Computed values

## Ti₃VO₆ (R-3)
r2SCAN results
calculated band gap: 0.00 eV

## Na₁₃Ta₃W₂Se₂₀ (Cc)
r2SCAN+rVV10 results
calculated band gap: 1.32 eV

## barium monosulfide (BaS) (Cmcm)
HSE06+D3 results
calculated band gap: 2.85 eV
observed: BaS (rock salt, Fm-3m): band gap 3.8 eV (indirect)

## Zr₃TiWMnGe₃ (Immm)
r2SCAN results
calculated band gap: 0.00 eV

## pyrochlore-type tungstia
DD-r2SCANH with spin-orbit coupling results
calculated band gap: 4.32 eV
observed: WO3 (phase not stated): band gap 2.6 eV (direct)

## Ag₂CdSiS₄ (Pc)
HSE06 results
calculated band gap: 2.56 eV
observed: Ag2CdSiS4 (Pmn21): band gap 2.56 eV (powder, diffuse reflectance)

## Y₂Te₂Se (R-3m)
QSGW results
calculated band gap: 1.60 eV

## NaLi₆Pb₈Cl₂₄ (C2)
HSEsol results
calculated band gap: 1.50 eV